Calculated properties

Hf₂Ru (P4/mmm) was studied in GAM, where its N(E) within ~0.2 eV of EF equals 0.732 states/eV per atom. Al3BP3Sb (Amm2) was studied in DFT-PBEsol (remark: doubtful), where its average high-frequency dielectric constant equals 10.12, its lattice thermal conductivity at 300 K, averaged over x, y and z equals 43.35 W/(m·K), its directionally averaged lattice thermal conductivity at 300 K without isotope scattering equals 44.26 W/(m·K) and its n∞ (orientational average) equals 3.181. Within DFT-r2SCAN, CaInRh₂Si (I4mm) (at 5 GPa) (remark: without LO-TO splitting) is found to have a top zone-centre optical mode of 393 cm-1. Within DFT-r2SCAN, Ag₃Ni₂Ti₃ (P-62m) is found to have a formation energy per atom of -0.14 eV per atom. CrGe (P2₁3) (under biaxial strain of +1.5% in the (001) plane) was studied in rev-vdW-DF2, where its N(E) within ~0.2 eV of EF equals 1.009 states/eV per atom, its spin polarization around the Fermi energy equals 40.03 % and its maximum spin magnetic moment on a single atom equals 1.065 μ_B. Within DFT-PBEsol, CsRb3Te4 (Pm) is found to have a bulk modulus B0 of 15 GPa. SnTe2 (I4/mmm) was studied in rev-vdW-DF2, where its formation energy per atom equals -0.13 eV per atom. Within PET-OMat-S (machine-learned potential), SrCa2LaNi (P4/mmm) is found to have a lowest optical phonon frequency at Γ (imaginary shown as negative) of 48.55 cm-1. Within PET-OMat-S (machine-learned potential), ordered Ba₀.₅Sr₀.₅PdP (P-3m1) is found to have a lowest optical phonon frequency at Γ (imaginary shown as negative) of 66.43 cm-1. V4C2SSe (P-6m2) was studied in DFT-HSE06 (remark: without LO-TO splitting), where its top zone-centre optical mode equals 687 cm-1. AsGaNSb (Pmn2₁) was studied in r2SCAN+rVV10 (remark: doubtful: the gap is so narrow that the bands may be crossed or inverted), where its computed smallest direct gap equals 0.846 eV. Within PET-OMat-S (machine-learned potential), Au₂BaSe₄Si (I222) is found to have a bulk modulus B0 of 26 GPa. Within DFT-PBEsol, KLiTe (P-6m2) is found to have an elastic stiffness coefficient c33 of 30.44 GPa, an elastic stiffness coefficient c44 of 8.53 GPa, a Poisson's ratio νH in the Hill approximation of 0.237, a longitudinal wave velocity of the polycrystalline aggregate of 3.407 km s⁻¹, a polycrystalline transverse sound velocity of 2.000 km s⁻¹ and a θD from the mean sound velocity of 210.6 K. Within MACE-MPA-0 (machine-learned potential), PdPtSb₂Sr₂ (Pc) (lattice fixed to that of Sr₂PdPtAs₂) (remark: without LO-TO splitting) is found to have a top zone-centre optical mode of 246 cm-1. Within r2SCAN+D3(BJ), AlGa₂Te₃ (C2/m) is found to have a shortest bond length from Al to its first coordination sphere of 2.463 Å and a maximum distance from Al to its first-shell neighbors of 2.651 Å. Within vdW-DF3-opt2, LaMg₂Sr (P4/mmm) is found to have a bulk modulus B0 of 27 GPa. zinc-blende CdTe (F-43m) was studied in DFT-PBEsol, where its average volume per atom equals 34.2 Å³ per atom. In the lab, it shows a volume of 34.01 Å³/atom (diffraction). Within B3PW91, Ag₂O₄SiZn (I-42m) is found to have a computed smallest direct gap of 2.670 eV. AlS₂Sb₃Se₂Te₂ (Cm) was studied in DFT (LDA), where its hole effective mass (harmonic mean over directions) equals 0.436 mₑ. Within rVV10, PdSeTe (P2₁/c) ([010] axis strained uniaxially by +1.6%) (remark: without LO-TO splitting) is found to have a top zone-centre optical mode of 179 cm-1. AlCoMnTa (F-43m) was studied in mBJ (remark: doubtful), where its hole effective mass (harmonic mean over directions) equals 0.701 mₑ. rock salt AlP was studied in PET-OMat-S (machine-learned potential), where its average volume per atom equals 16.2 Å³ per atom. AgCuSeSiTe₃Zn (P1) was studied in DFT-r2SCAN, where its hole effective mass (harmonic mean over directions) equals 0.248 mₑ, its highest Γ-point phonon frequency of the simulation cell equals 349.5 cm-1 and its E_mix (ref. AgCuZnSiSe₄ and AgCuZnSiTe₄, both I-4) equals 10.69 meV atom⁻¹. Within mBEEF, Sn₅Sr (P6/mmm) is found to have a formation energy per atom of -0.24 eV per atom. Within DFT-PBEsol, MoN₆Nb₅ (P-62m) is found to have a bulk resistivity at room temperature of 16.6 uOhm cm. Within DFT-r2SCAN, Al₂SSe₂ (Cm) is found to have a computed band-gap energy of 1.80 eV. Within DFT (LDA), CuIn₂Pd (Fm-3m) is found to have a N(E) within ~0.2 eV of EF of 0.230 states/eV per atom and an avg. Fermi velocity vF of 11.97 10⁵ m/s. CeCl₆CsNa₂ (R3) was studied in DFT-PBEsol, where its magnetization M equals 0.10 μB/atom. Within OFR2, PbRh₁₀Sn (C2/m) is found to have an average volume per atom of 14.7 Å³ per atom. Within DFT-r2SCAN, La₃NOS₂ (C2/m) (+1.5% shear, axes [100] and [010]) (remark: without LO-TO splitting) is found to have a top zone-centre optical mode of 533 cm-1. Within DFT-PBEsol, ordered In₀.₇₅Ga₀.₂₅Te₀.₂₅Se₀.₂₅S₀.₅ (Pm) (remark: doubtful: it relaxed to a cell whose proportions differ from the given one's by over 8%) is found to have a conduction-band effective mass of 0.32 mₑ. SSc₂Se₂ (Immm) was studied in mTASK, where its conduction-band effective mass equals 0.53 mₑ.